compound  symmetry  case  functional  remark  compression modulus [GPa]  observed
InGaAsBi  R3m  -  GGA-PBEsol  -  48  -
Al₂SbAs  P4̄m2, no. 115  -  GGA-PBE  -  57  -
Mg₅S₄Te  I4/m, no. 87  -  SevenNet-l3i5 (machine-learned potential)  -  66  -
PtPdTe₂  P3̄m1, no. 164  -  MACE-MPA-0 (machine-learned potential)  -  107  -
InBPSb  Pmm2, no. 25  -  PET-MAD-S 1.6 (machine-learned potential)  -  67  -
Ge₃Si₃N₈  Cc, no. 9  -  PET-MAD-S 1.6 (machine-learned potential)  -  204  -
ZrVTe8  P422  -  PET-OMat-S (machine-learned potential)  -  28  -
NbMo2  Fmmm  -  MACE-MPA-0 (machine-learned potential)  -  275  -
InRuSn4  I4/mcm  -  SevenNet-l3i5 (machine-learned potential)  -  55  -
C15 CaPd2  Fd-3m  -  AM05  -  111  -
LiCrSSe  R3m  -  PET-OMat-S (machine-learned potential)  -  55  -
Pb₂Fe₂Lu  I4/mmm, no. 139  -  SevenNet-0 (machine-learned potential)  doubtful: it relaxed to a cell whose proportions differ from the given one's by over 8%  70  -
fcc Ir  Fm-3m  -  WC  -  380  bulk modulus = 362 GPa
Co₄WTi  F4̄3m, no. 216  -  MACE-MPA-0 (machine-learned potential)  -  209  -
L12 Pd₃Fe  -  -  GGA-PBEsol  -  199  bulk modulus = 188 GPa (atomically ordered cubic (Cu3Au type), single crystal, high-pressure single-crystal neutron diffraction)
MoTaC₂  P4/mmm, no. 123  -  GGA-PBEsol  -  351  -
AlSc₂Y₂N₅  R3m, no. 160  -  MACE-MPA-0 (machine-learned potential)  -  185  -
Au₃Co₃Fe₂  P4mm, no. 99  -  PET-OMat-S (machine-learned potential)  -  151  -
Ga₅P₄As  I4̄, no. 82  -  r²SCAN  -  85  -
wurtzite GaN  P63mc  -  GGA-PBE  -  176  bulk modulus = 204 GPa (wurtzite)
Li₂KPS₄  I4̄2m, no. 121  -  GGA-PBE  -  29  -
Au  Fm3̄m, no. 225  -  rev-vdW-DF2  -  156  bulk modulus = 171 GPa
AlScN₂  P4/mmm, no. 123  -  PW91  -  216  -
Ni₄Pd₄PtFe₃  Pmm2, no. 25  -  MACE-MPA-0 (machine-learned potential)  -  188  -
PtSn₂S₅Se  Cm, no. 8  -  SevenNet-0+D3(BJ) (machine-learned potential)  -  44  -
TaCu₃Se₄  P4̄3m, no. 215  -  GGA-PBEsol  -  39  -
zinc-blende AlAs  F4̄3m, no. 216  -  r²SCAN  -  76  bulk modulus = 77 GPa (zincblende)
CoCuSn  P63/mmc  -  MACE-MPA-0 (machine-learned potential)  -  124  -
cubic SrHfO3  Pm-3m  at 4.5 GPa  r²SCAN  doubtful  193  -
SnMg₂SiO₆  R3, no. 146  -  rigid-ion Morse (force field)  -  163  -
SnSi₂  I4̄m2, no. 119  -  MACE-MPA-0 (machine-learned potential)  -  71  -
Si2CGe  P-4m2  -  r²SCAN  -  124  -